Simulation summary

DFT-PBEsol gives Ir2Si (space group Fm-3m) a heat of formation of -0.47 eV atom⁻¹.
MACE-MPA-0 (machine-learned potential) gives PbZrSn2O7 (space group P21/m) a heat of formation of -2.13 eV atom⁻¹.
mBEEF predicts that UCdO4 (space group R-3m) (biaxially strained by +3% in the (0001) plane) has a directional harmonic mean hole mass ⟨1/mh*⟩⁻¹ of 1.902 m0, an E_strain of 11.79 meV/atom and a direction-averaged in-plane stress σip (positive for tension) of 4.750 GPa.
r2SCAN-L predicts that TiRh (space group P4/mmm) (-1% biaxial strain in the (001) plane) has a volume of 14.8 A^3/atom. In experiments on unstrained TiRh (P4/mmm), the volume is 14.95 Å³/atom (diffraction).